Calculated properties

According to PBE, cubic zirconium carbide (remark: without LO-TO splitting) has a highest zone-center phonon of 421 cm-1. In experiments on ZrC (Fm-3m), the zone-centre TO phonon is 13 THz (zone-centre optical mode, TO and LO not distinguished).
At the PBEsol level, GaAlB2N4 (Amm2, no. 38) (remark: without LO-TO splitting) shows a highest zone-center phonon of 940 cm-1.
According to PET-OMAD-S (machine-learned potential), GeSi7C8 (P3m1, no. 156) (remark: without LO-TO splitting) has a highest zone-center phonon of 892 cm-1.
At the PBEsol level, magnesium osmium hydride (Mg2OsH6) (Fm-3m, no. 225) ((111)-plane biaxial strain: +1.5%) (remark: without LO-TO splitting) shows a highest zone-center phonon of 2083 cm-1.
According to PBE, CdAs2 (Pna21) (remark: without LO-TO splitting) has a highest zone-center phonon of 251 cm-1.
At the r2SCAN level, intermetallic NbMnCoAl (F-43m, no. 216) ((001)-plane biaxial strain: -1.5%) (remark: without LO-TO splitting) shows a highest zone-center phonon of 358 cm-1.
At the PBEsol level, VGa2 (P6422) (remark: without LO-TO splitting) shows a highest zone-center phonon of 295 cm-1.
At the PBEsol level, lead indium niobate (Pb2InNbO6) (Amm2, no. 38) (remark: without LO-TO splitting) shows a highest zone-center phonon of 731 cm-1.
At the MACE-MPA-0 (machine-learned potential) level, Zn2TiSnO6 (C2/m) (remark: without LO-TO splitting) shows a highest zone-center phonon of 704 cm-1.
At the PBEsol level, rock-salt aluminum nitride ([111] axis strained by +2%, remaining dimensions unchanged) (remark: without LO-TO splitting) shows a highest zone-center phonon of 442 cm-1. In the lab, AlN (F-43m) shows a highest zone-centre phonon of 646 cm⁻¹ (film, infrared spectroscopic ellipsometry).
At the PBE level, tungsten dinitride (WN2) (P-6m2, no. 187) ([1-100] axis strained by +2%, remaining dimensions unchanged) (remark: without LO-TO splitting) shows a highest zone-center phonon of 1026 cm-1.
At the Stillinger-Weber (force field) level, zinc-blende ZnS (+2% axial strain in the [111] direction) (remark: without LO-TO splitting) shows a highest zone-center phonon of 473 cm-1. When unstrained ZnS (F-43m) is measured, the highest zone-centre phonon is 277.5 cm⁻¹ (16 K, Raman scattering).
According to MACE-MPA-0+D3(BJ) (machine-learned potential), magnesium tin selenide (Mg2SnSe3) (Immm, no. 71) (remark: without LO-TO splitting) has a highest zone-center phonon of 236 cm-1.
At the PET-OMat-S (machine-learned potential) level, sodium lithium gold germanide (NaLiAu2Ge2) (Imm2, no. 44) (remark: without LO-TO splitting) shows a highest zone-center phonon of 235 cm-1.
According to PET-OMat-S (machine-learned potential), ZrAlB4 (Pmmm) (remark: without LO-TO splitting) has a highest zone-center phonon of 933 cm-1.
According to PBEsol, indium nitride (InN) (remark: without LO-TO splitting) has a highest zone-center phonon of 561 cm-1. As measured, InN (F-43m) has a highest zone-centre phonon of 457 cm⁻¹ (film, Raman scattering).
According to GFN1-xTB (tight binding), AsGaAlP3 (P3m1) (remark: without LO-TO splitting) has a highest zone-center phonon of 407 cm-1.
At the SevenNet-0 (machine-learned potential) level, K2CaSiO4 (I-42m) (remark: without LO-TO splitting) shows a highest zone-center phonon of 839 cm-1.
According to PBE, omega-phase zirconium (remark: without LO-TO splitting) has a highest zone-center phonon of 145 cm-1.
At the PBEsol level, zinc-blende SnGe (P = 2 GPa) (remark: without LO-TO splitting) shows a highest zone-center phonon of 240 cm-1.
At the PET-MAD-S 1.6 (machine-learned potential) level, CdHgSeTe (P3m1, no. 156) (remark: without LO-TO splitting) shows a highest zone-center phonon of 171 cm-1.
According to SevenNet-0 (machine-learned potential), BVO4 (Cmmm, no. 65) (remark: without LO-TO splitting) has a highest zone-center phonon of 938 cm-1.
At the revPBE level, CsCl-type NbRu (cell parameters taken from HfRu) (remark: without LO-TO splitting) shows a highest zone-center phonon of 79 cm-1.
At the PBE level, aluminum niobate (AlNbO4) (Cmmm, no. 65) (remark: without LO-TO splitting) shows a highest zone-center phonon of 799 cm-1.